## ordered LuSb0.5As0.5 in R-3m
GGA-PBEsol results
volume per atom: 24 Å3/atom

## AgInSeS in R3m, 1/1 superlattice
r²SCAN results
volume per atom: 21 Å3/atom

## ScCoBC in Pmm2, 1/1 superlattice
r²SCAN results
volume per atom: 11 Å3/atom

## Hf2CSe in R3m
HSE results
volume per atom: 16 Å3/atom

## MgMnSe2 in P4/mmm, 1/1 superlattice
r²SCAN results
remark: not the ground state
volume per atom: 20 Å3/atom

## RbAuC2 in P4/mmm
PET-MAD-S 1.6 (machine-learned potential) results
volume per atom: 26 Å3/atom

## Hg2BiSbAs2 in Pm, 1/1 superlattice
PET-OMAD-S (machine-learned potential) results
volume per atom: 27 Å3/atom

## SnSe (tin(II) selenide) in P2_1/m
rev-vdW-DF2 results
volume per atom: 27 Å3/atom
measured: SnSe (Fm-3m): volume = 27.27 Å³/atom (diffraction)

## Zr8NiPtAl2 in P422
SevenNet-l3i5 (machine-learned potential) results
volume per atom: 20 Å3/atom

## Pd2Si (palladium silicide) in Fm-3m
AM05 results
volume per atom: 15 Å3/atom
measured: Pd2Si (P-62m): volume = 13.94 Å³/atom (diffraction)

## IrPtSi2 in Pmc21, 1 + 1 superlattice
MACE-MPA-0 (machine-learned potential) results
volume per atom: 15 Å3/atom

## Ba4PbP in P4/mmm
PET-OMat-S (machine-learned potential) results
volume per atom: 45 Å3/atom

## YSiGe in P6/mmm, 2 + 2 superlattice
HSE12s results
volume per atom: 20 Å3/atom

## Ti4IrCu in P4/mmm
r²SCAN results
volume per atom: 15 Å3/atom

## CoNiAlSi2 in P2/c, 2/2 superlattice
GGA-PBEsol results
volume per atom: 12 Å3/atom

## HgAsP in Pbcm, 2/2 superlattice
PET-MAD-S 1.6 (machine-learned potential) results
remark: doubtful: it relaxed to a cell whose proportions differ from the given one's by over 8%
volume per atom: 25 Å3/atom